Calculations on tetragonal Sr2SiP4 (space group No. 122) with HSE06 yield a calculated band gap E_g of 1.5 eV.

With r2SCAN, we obtain for LaRhAl2 (space group Cmcm) a ΔH_f of -0.8 eV atom⁻¹.

With r²SCAN+U, we obtain for monoclinic KLaBiFeO6 (space group No. 4) a density ρ of 6.71 g/cm³ and an energy above the lowest-energy combination of other phases of 25 meV/atom.

With HSE06, we obtain for hexagonal Mg3BrCl5 (space group No. 185) a calculated E_g (direct) of 6.63 eV.

With r²SCAN+U+rVV10 with independent particles and HSE06's gap, at 589 nm, we obtain for scacchite (manganese(II) chloride) (gap: HSE06, wavelength: 589, thickness: 500) a refractive index at 589 nm (for photon energies below the direct gap) of 1.85 and a Δn at 589 nm (for hν < direct E_g) of 0.050.

Calculations on rhombohedral KErO2 (space group No. 166) with r2SCAN yield a mean atomic volume of 16 A^3/atom. Experiment gives KErO2 (R-3m) a volume of 15.78 Å³/atom (diffraction).

Calculations on MoBe4C3 (space group P63/mmc) with r2SCAN yield a ΔH_f of -0.3 eV atom⁻¹.

With r2SCAN, we obtain for beta-uranium disilicide an energy released on reaction with ice of 2.42 eV per molecule.

With r2SCAN, we obtain for DyBi2 (space group Cmce) a ΔH_f of -0.6 eV atom⁻¹.

Calculations on tetragonal CeZr2O6 (space group No. 137) with r2SCAN yield a magnetic moment of 0.0 μB per atom.

With r²SCAN+U+rVV10, we obtain for rhombohedral MnPtF6 (space group No. 148) a maximum atomic magnetic moment μ_max of 4.19 μB, a spontaneous magnetization of 0.00 T and a magnetic energy difference ΔE = E_other − E_FM (lowest-energy other order) of -5 meV per magnetic atom.

With r2SCAN, we obtain for PaPd2In (space group P63/mmc) (remark: the magnetic order is undecided) a magnetic moment of 0.1 μB per atom.

With r²SCAN+U, we obtain for cubic MnInCl3 (space group No. 221) a mean atomic volume of 25 A^3/atom.

With r2SCAN, we obtain for tetragonal ScPtAu (space group No. 107) a ΔH_f of -1.0 eV atom⁻¹.

Calculations on hexagonal Sr5Sb3 (space group No. 193) with PBE yield a magnetic moment of 0.1 μB per atom.

Calculations on orthorhombic W2Ni2BeSi (space group No. 63) with r2SCAN yield a magnetic moment of 0.0 μB per atom.

With HSE06, we obtain for V4O7 (space group P-1) a magnetic moment of 0.5 μB per atom.

With r²SCAN+rVV10, we obtain for triclinic Hg2TaBr6 (space group No. 2) a mean atomic volume of 30 A^3/atom.

Calculations on orthorhombic LaPt (space group No. 62) with PBE yield a density ρ of 10.87 g/cm³, an energy above the lowest-energy combination of other phases of -89 meV/atom, a cohesive energy per atom of 6.05 eV atom⁻¹ and a density of states at the Fermi energy of 0.58 per eV per atom.

Calculations on monoclinic TcO(SO4)·H2O (space group No. 12) with r2SCAN yield a maximum atomic magnetic moment μ_max of 1.10 μB, a spontaneous magnetization of 0.00 T and a magnetic energy difference ΔE = E_other − E_FM (lowest-energy other order) of -270 meV per magnetic atom.

With r2SCAN, we obtain for LaMg2FeH8 (space group P-3m1) a ΔH_f of -0.4 eV atom⁻¹.

Calculations on orthorhombic K2Hg3Sn2S8 (space group No. 41) with r²SCAN+rVV10 yield a density ρ of 4.80 g/cm³, an energy above the lowest-energy combination of other phases of 1 meV/atom and a cohesive energy per atom of 3.03 eV atom⁻¹. Measurements on it find a density of 4.816 g/cm³ (α, orthorhombic, X-ray density).

Calculations on Zn2(Se2)2·11H2O (space group P21) with r²SCAN+rVV10 yield a mean atomic volume of 12 A^3/atom.

Calculations on MgNi4Al2Sn (space group P4/mmm) with r2SCAN yield a mean atomic volume of 13 A^3/atom.

With PBE, we obtain for monoclinic Fe2SbF9 (space group No. 5) a ΔH_f of -2.2 eV atom⁻¹.

Calculations on Gd2Pt11 (space group P6/mmm) with PBE yield a maximum atomic magnetic moment μ_max of 6.89 μB, a spontaneous magnetization of 0.71 T, an abs(P(E_F)) of 0.0 % and a magnetic energy difference ΔE = E_other − E_FM (lowest-energy other order) of 0.0 meV per magnetic atom.

With r²SCAN+rVV10, we obtain for triclinic Na2Bi2Sc3F17 (space group No. 2) a magnetic moment of 0.0 μB per atom.

With r²SCAN+U+rVV10, we obtain for triclinic ScCrF5 (space group No. 2) (remark: the magnetic order is undecided) a magnetic moment of 0.0 μB per atom.

Calculations on rhombohedral Li4PrZnSb3 (space group No. 160) with r2SCAN yield a mean atomic volume of 23 A^3/atom.

Calculations on monoclinic Na3Cu2As2 (space group No. 6) with r2SCAN (remark: the magnetic order is undecided) yield a maximum atomic magnetic moment μ_max of 0.05 μB, a spontaneous magnetization of 0.02 T, an abs(P(E_F)) of 33 % and a magnetic energy difference ΔE = E_other − E_FM (lowest-energy other order) of 1 meV per magnetic atom.

With r2SCAN, we obtain for orthorhombic Re4Os5Pd (space group No. 38) a ΔH_f of -0.1 eV atom⁻¹.

With r²SCAN+rVV10, we obtain for monoclinic tritellurium dichloride (space group No. 14) a density ρ of 4.60 g/cm³, an energy above the lowest-energy combination of other phases of 58 meV/atom and a cohesive energy per atom of 2.39 eV atom⁻¹. Experimentally, it has a density of 4.98 g/cm³ (single crystal, X-ray density, X-ray diffraction).